Computed values

Crystal; Space group; Functional; Volume per atom [Å³ per atom]; expt.
Mo1 O4 Sr1; I4_1/amd; HSE06; 16.9; Mo1 O4 Sr1 (I41/a): volume = 14.71 Å³/atom (diffraction)